Calculated properties

| crystal | space group | system | functional | volume [Å³/atom] | expt. |
|---|---|---|---|---|---|
| indium oxide (In2O3) | Cmc21, no. 36 | (001)-plane biaxial strain: -1.5% | PET-MAD-S 1.6 (machine-learned potential) | 19 | unstrained In2O3 (R-3c): volume = 12.61 Å³/atom (diffraction) |
| intermetallic Nb5Ni | Cmmm, no. 65 | uniaxial [001] strain of +2% | r2SCAN meta-GGA | 17 | unstrained Nb5Ni (Fd-3m): volume = 16.44 Å³/atom (diffraction) |
| InGaB2As4 | Cm | - | PET-MAD-S 1.6 (machine-learned potential) | 19 | - |
| In2Al5P3As4 | R3m, no. 160 | pressure: 2 GPa | GGA-PBEsol | 23 | - |